At the PBEsol level, Pb2HfTiO6 [P4mm] (-1% biaxial strain in the (001) plane) shows a lattice constant a of 5.567 Å, a lattice constant c of 4.254 Å, a density of 9.278 g/cm³, a mean distance to the nearest neighbour of 2.032 Å, a shortest distance from Ti to its first shell of neighbours of 1.759 Å and a longest distance from Ti to its first shell of neighbours of 1.948 Å.

According to r²SCAN+rVV10, TaVO5 [Pm] has a hole mass (harmonic mean over directions) of 1.974 m_e.

According to rev-vdW-DF2, PtPdSe4 [P2_1/c] (+0.5% biaxial strain in the (001) plane) has a longest distance from Se to its first shell of neighbours of 2.477 Å and a strain normal to the (001) plane of -0.195 %.

According to PBE, ZrNbN2 [P3m1] (+6.75% shear strain between [11-20] and [1-100]) has a density of states within about 0.4 eV of the Fermi level of 0.416 states/eV per atom, an energy relative to the unstrained cell of 23.59 meV/atom and a shear stress of 9.726 GPa.

According to CHGNet 0.3.0 (machine-learned potential), Ti [P6/mmm] has a volume of 17.4 Å³/atom. In the lab, Ti (P63/mmc) shows a volume of 17.66 Å³/atom (diffraction).

At the LDA level, Pd2GeSi [P2_1] shows an energy of formation of -0.43 eV/atom.

According to PBEsol, Eu3Pt4In4 [I-43m] has a calculated band gap of 0.00 eV.

At the PET-OMat-S (machine-learned potential) level, Co2PtNi [Cmmm] (-0.75% uniaxial strain along [001]) shows an energy relative to the unstrained cell of 0.635 meV/atom and a uniaxial stress, positive in tension of -2.305 GPa.

According to PET-OMAD-S (machine-learned potential), TaNbAsP [Cm] (+1.5% uniaxial strain along [010], other dimensions held) has an energy relative to the unstrained cell of 3.359 meV/atom and a uniaxial stress, positive in tension of 4.257 GPa.

According to SevenNet-l3i5+D3(BJ) (machine-learned potential), LuAl3O6 [R-3] has a volume of 9.7 Å³/atom.

According to GFN1-xTB (tight binding), Sn2Si3CGe4 [R3m] (-1.5% biaxial strain in the (0001) plane) has an energy relative to the unstrained cell of 4.455 meV/atom and a mean in-plane stress, positive in tension of -2.315 GPa.

According to PBEsol, TiCo2Ni [P4/mmm] (+0.8% biaxial strain in the (100) plane) has a net moment of 0.42 μB/atom.

At the PBE level, TaWS2Se2 [P-6m2] (remark: doubtful: it includes the strain energy of another functional's geometry) shows an energy of formation of -0.78 eV/atom.

According to r2SCAN, cubic spinel NiCo2O4 has a volume of 9.2 Å³/atom.

At the LAK level, Pb3ZrNb2O9 [P4/mmm] (+2% biaxial strain in the (001) plane) shows a density of states within about 0.4 eV of the Fermi level of 0.310 states/eV per atom.

According to PBEsol, a sheet of MnClI (remark: not the ground state; doubtful) has an electron affinity of 4.47 eV.

At the PBE level, MnNiO2 [P4/mmm] shows a volume of 10.0 Å³/atom.

According to LDA, a sheet of InGe2SbS5 (+3.6% biaxial strain in its plane) (remark: doubtful) has an ionization energy of 5.99 eV.

According to PET-OMat-S (machine-learned potential), ZrTaCu2 [Pmma] has a lowest optical phonon at the zone centre (negative if imaginary) of 49.09 cm⁻¹.

At the LDA level, beta-Si3N4 [P63/m] (+2.4% biaxial strain in the (0001) plane, other dimensions held) shows an energy relative to the unstrained cell of 21.28 meV/atom and a mean in-plane stress, positive in tension of 13.65 GPa.

According to PBEsol, MgBi2TiO6 [R-3] (+1.5% biaxial strain in the (0001) plane) has a lattice constant a of 5.718 Å, a lattice constant c of 13.23 Å, a density of 7.796 g/cm³, a mean distance to the nearest neighbour of 2.070 Å, a shortest distance from Bi to its first shell of neighbours of 2.398 Å and a longest distance from Bi to its first shell of neighbours of 2.407 Å.

According to PET-OMat-S (machine-learned potential), GeSi7C8 [P3m1] has a volume of 10.7 Å³/atom.

According to PBEsol, ZrAl2 [Fd-3m] has a volume of 17.3 Å³/atom.

At the LDA level, Li2CrSe2 [P-4m2] shows a density of states within about 0.2 eV of the Fermi level of 0.398 states/eV per atom, a spin polarisation near the Fermi level of 98.45 % and a largest spin moment on one atom of 3.243 μB.